PBE gives rhombohedral Al1 Au1 Ga1 (R-3m) a DOS near EF (about ±0.4 eV) of 0.278 states/eV per atom.

optB86b-vdW gives a nanosheet of hexagonal boron phosphide (P-6m2) (2 layers thick) a calculated band gap Eg of 0.8 eV. Experiment gives bulk BP (F-43m) a band gap of 2.2 eV (powder, optical spectroscopy).

PBE gives the point defect Al_Ga in MAX-phase niobium gallium carbide (12.5% Al-doped) a cell parameter a of 3.138 Å, a unit-cell edge length c of 13.65 Å, a mean dopant-site bond length (CN = 12) of 2.995 Å and a relative change in volume per atom of 0.067 %.

HSE06@PBE gives a neutral Al-on-In antisite in In2GaAlO6 (P-6m2) (30-atom cell) a calculated maximum gap around the Fermi energy of 3.373 eV and a calculated energy separation between the highest filled and lowest empty states of 3.373 eV.

HSE06 predicts that cubic Ba2 O6 Ru1 Sn1 (Fm-3m) has a calculated band gap Eg of 0.0 eV.

PET-OMat-S+D3(BJ) (machine-learned potential) predicts that the point defect P_Te in trigonal Mo1 Se3 Te1 W1 (P3m1) (site fraction 1/4) has a substitution energy of 0.1 eV.

HSE06 gives a nanosheet of monoclinic Cl2 Nb1 S2 (C2/m) (1 monolayer) a VBM depth below vacuum of 6.3 eV.

PBEsol gives the point defect P_C in hexagonal C1 Ge1 Si2 (P63mc) (site fraction 1/8) (remark: doubtful) a substitution energy of -0.6 eV.

r2SCAN+rVV10 predicts that Al substituting for Ge (site 3 of 3) in a sheet of GeAs (16.7% Al) has an electron work function of 5.7 eV.

r2SCAN+SOC predicts that the (010) face of orthorhombic Si4 Ta1 W1 (Cmmm) (8.0 Å thick layer) has a calculated band gap Eg of 0.0 eV.

PBEsol predicts that the (001) face of cubic tin disulfide (Fd-3m) (5.2 Å thick layer) has an EA of 4.6 eV. As measured, SnS2 (2H polytype, hexagonal layered, P-3m1) has an electron affinity of 4.16 eV (single crystal, (001) face, 300 K, IPES and XPS secondary electron cut-off).

r2SCAN gives monoclinic N2 Nb1 Ta1 (Pc) a formation energy of -1.3 eV/atom.

PBEsol gives the (10-10) face of delafossite PdCoO2 (R-3m) (6.6 Å thick layer) an electron work function of 5.1 eV. As measured, PdCoO2 (R-3m) has a work function of 7.8 eV (single crystal, (0001) face, scanning tunnelling microscopy).

PET-MAD-S 1.6 (machine-learned potential) gives monoclinic Au1 I4 Li1 (P21/c) (remark: doubtful: it includes the strain energy of another functional's geometry) a formation energy of -0.7 eV/atom.

PBEsol gives orthorhombic Nb1 O4 Ti1 (Imm2) (remark: doubtful) a DOS near EF (about ±0.4 eV) of 0.516 states/eV per atom.

PBEsol predicts that the point defect S_O in hexagonal O1 Zr3 (P6322) (site fraction 1/6) has a cell parameter a of 5.631 Å, a unit-cell edge length c of 5.258 Å, a mean dopant-site bond length (CN = 6) of 2.415 Å and a relative change in volume per atom of 3.574 %.

PBE gives cubic perovskite barium stannate a calculated maximum gap around the Fermi energy of 0.557 eV and a calculated energy separation between the highest filled and lowest empty states of 0.557 eV. Experimentally, BaSnO3 (Pm-3m) has a band gap of 3.1 eV (perovskite).

PBE predicts that the point defect Te_Se⁰ (site 2 of 2) in monoclinic Cs1 Rb1 Se4 Te1 (Cm) (28-atom cell, μi = μi(pure element)) (remark: doubtful: it includes the strain energy of another functional's geometry) has an energy of formation of 0.2 eV.

r2SCAN predicts that the (11-20) face of trigonal Mg1 O2 Zn1 (P3m1) (9.8 Å thick layer) has a surface energy σ of 1.4 J/m².

PBE gives the (110) surface of FeCo4 (I4/mmm) (5.3 Å film) a surface energy σ of 2.5 J/m².

revPBE+D3(BJ) predicts that a sheet of 6R-PbI2 (R-3m) (3 layers) has a cleaving energy of 0.3 J/m².

PBEsol gives cubic C4 Nb3 Ta1 (Pm-3m) an average volume per atom of 11 A^3/atom.

rev-vdW-DF2 gives a nanosheet of tetragonal iron(II) sulfide (P4/nmm) (3 layers thick) (remark: doubtful) a calculated band gap Eg of 0.0 eV. In the lab, bulk FeS (phase not stated) shows a band gap of 0.1 eV.

RPBE gives the (110) face of tetragonal Co2 Sn1 Zn1 (P4/mmm) (6.4 Å thick layer) (remark: doubtful: it includes the strain energy of another functional's geometry) a surface energy σ of 1.0 J/m².